Computed values

We ran r²SCAN, corrected for spin-orbit coupling on PbBi2S4 (Pnma) and found that its calculated smallest direct band-gap energy E_g,dir is 0.98 eV.
When Tl2Hg3Se4 (C2/c, no. 15) is calculated with RPBE (remark: it relaxed far from the starting structure), the average volume per atom is 44.6 Å³ per atom. As measured, it has a volume of 27.26 Å³/atom (293 K, diffraction).